Simulation summary

HSE03 run on GeBi3SbS7 [P3m1] (remark: doubtful: the step to a band edge, which was taken from another method's bands, may not hold here) finished: computed band gap = 0.89 eV
rev-vdW-DF2 run on SnCuO2 [P4/nmm] finished: theoretical density = 6.069 g/cm3, nearest-neighbor distance averaged over all atoms = 2.025 Å, unit cell dimension a = 3.827 Å, cell parameter along the c axis = 8.005 Å, mean bond length between the Cu site and its 4 nearest neighbours = 1.955 Å
PBE run on HfSi2O6 [C222] (remark: doubtful) finished: directional harmonic mean hole mass ⟨1/mh*⟩⁻¹ = 2.049 m_e
PBE run on Ba2ZrTiO6 [P4/mmm], biaxial ε∥ = +2%, (001) plane finished: unit cell dimension a = 5.939 Å, cell parameter along the c axis = 4.105 Å, theoretical density = 5.846 g/cm3, nearest-neighbor distance averaged over all atoms = 2.222 Å, shortest Ba nearest-neighbour distance = 2.937 Å, maximum distance from Ba to its first-shell neighbors = 2.970 Å
Tersoff (force field) run on wurtzite BeO [P63mc], +0.5% biaxial strain in the (0001) plane finished: E_strained − E_unstrained = 0.624 meV/atom, average in-plane normal stress (+ tensile, − compressive) = 2.676 GPa
PET-MAD-S 1.6 (machine-learned potential) run on Au4Cd [R-3m] finished: Hill shear modulus = 14.29 GPa, Young's modulus (Voigt–Reuss–Hill average) = 41.08 GPa, elastic stiffness c11 = 121.5 GPa, elastic stiffness c12 = 97.20 GPa, elastic stiffness c13 = 100.6 GPa, elastic stiffness c33 = 148.8 GPa
PBE run on ZrHfCu2 [Pmma], pressurized to 4 GPa (remark: doubtful: the k-mesh, or the interpolation on it, may be too coarse) finished: D(EF) = 0.921 states/eV per atom
LDA (VWN) run on Ti2PtCu [P4/mmm] (remark: doubtful) finished: Fermi velocity averaged over the Fermi surface = 2.477 10⁵ m/s
PET-MAD-S 1.6 (machine-learned potential) run on InAl2PAs2 [Imm2] finished: E_form = -0.56 eV atom⁻¹
PBE+U run on KCaCrO3 [Cmce] finished: maximum local spin moment = 2.820 μ_B
PET-OMAD-S (machine-learned potential) run on fluorite-type PtIn2 finished: average volume per atom = 21.6 Å³/atom [experiment: volume = 21.37 Å³/atom (diffraction)]
r2SCAN run on BaSrHf2O6 [P4/mmm], -0.5% axial strain in the [001] direction finished: E_strained − E_unstrained = 0.411 meV/atom, uniaxial stress σ (positive in tension) = -1.678 GPa